Simulation summary

tetragonal Ba5OSe4 [I4/mmm] | GGA-PBEsol | electron effective mass 0.46 electron masses
HfTiS4 [I-4m2], +1.5% biaxial strain in the (100) plane, other dimensions held | HSEsol | theoretical band gap 0.6 eV
cubic BZO, +2% biaxial strain in the (110) plane | GW (G₀W₀@LDA) | theoretical smallest direct gap 4.831 eV; vs experimental value: unstrained BaZrO3 (cubic perovskite, Pm-3m): smallest direct gap 4.89 eV (UV-visible transmittance)
trigonal Ga2AlN3 (gallium aluminum nitride) [P3m1], +2% biaxial strain in the (0001) plane | GGA-PBEsol | volume 11 Å³ per atom
monoclinic Sn2CGe [Pm], at 12 GPa | GGA-PBEsol | theoretical band gap 0.0 eV
GaAl2N3 [Cm], -0.5% biaxial strain in the (001) plane | GGA-PBE | longest distance from Al to its first shell of neighbours 1.920 Å | strain normal to the (001) plane 0.339 %
tetragonal Pb2GaNbO6 (lead gallium niobium oxide) [P4/mmm] | MACE-MPA-0 (machine-learned potential) | elastic constant C44 65.29 GPa
orthorhombic silicon dioxide [Pnma], at 8 GPa | non-SCC DFTB (tight binding) (remark: doubtful: it includes the strain energy of another functional's geometry) | enthalpy relative to the Ibam structure -449.0 meV/atom